Calculated properties

1. L12 Au3Pd: r2SCAN, corrected for spin-orbit coupling formation energy from the elements -0.1 eV per atom; vs measured: Au3Pd (alloy, Fm-3m): formation enthalpy = -32 kJ/mol (298 K, direct reaction calorimetry)
2. B2 MgY: MS2 a-axis length 3.787 angstrom; vs measured: a = 3.79 Å (CsCl type, 298 K)
3. CsIO3 (R3m): revPBE+D3 a-axis length 6.706 angstrom, unit-cell edge length c 8.349 angstrom; vs measured: a = 6.605, c = 8.087 Å (296 K, diffraction)
4. MnLiPO4 (Pnma): r2SCAN+D3 (remark: D3 may have made this false) local spin moment on Mn 4.19 Bohr magnetons; vs measured: ordered moment = 4.29 μB (olivine, for Mn)
5. AlV2C MAX phase: HSE06 shear modulus (isotropic average) 139 GPa, isotropic Young's modulus 337 GPa, effective isotropic Poisson ratio 0.213, single-crystal elastic constant C11 364 GPa, single-crystal elastic constant C12 91.7 GPa, single-crystal elastic constant C13 126 GPa; vs measured: shear modulus = 116 GPa (polycrystal, ultrasonic speeds of sound), Young's modulus = 235 GPa, Poisson's ratio = 0.2 (211 MAX phase)
6. ScPrO3 (Pnma): HSE06 total (electronic + ionic) dielectric constant 23; vs measured: ScPrO3 (Pnma): static permittivity = 29 (film, along b, microwave microscopy)
7. cubic CaZrO3 (Pm-3m): PBE0 calculated E_g 5.7 eV
8. chalcopyrite AlCuSe2 (I-42d), r2SCAN-optimized structure: HSE06 calculated smallest valence-to-conduction band separation at the same k-point 2.28 eV; vs measured: band gap = 2.7 eV (chalcopyrite, direct)
9. Sn7Ru3 (Im-3m): HSEsol a-axis length 9.266 angstrom; vs measured: a = 9.35 Å (D8f)
10. Er2Ba3P4S16 (Pbcn), r2SCAN-optimized structure: DD-r2SCANH (remark: 4f levels left out) calculated E_g 4.1 eV
11. L21 AlNbNi2: optB86b-vdW formation energy from the elements -0.4 eV per atom
12. mcconnellite (CrCuO2): revPBE, Reuss's bound, as under hydrostatic pressure B_0 128 GPa; vs measured: bulk modulus = 156 GPa (delafossite, powder, 298 K, 3rd-order Birch-Murnaghan fit, high-pressure XRD)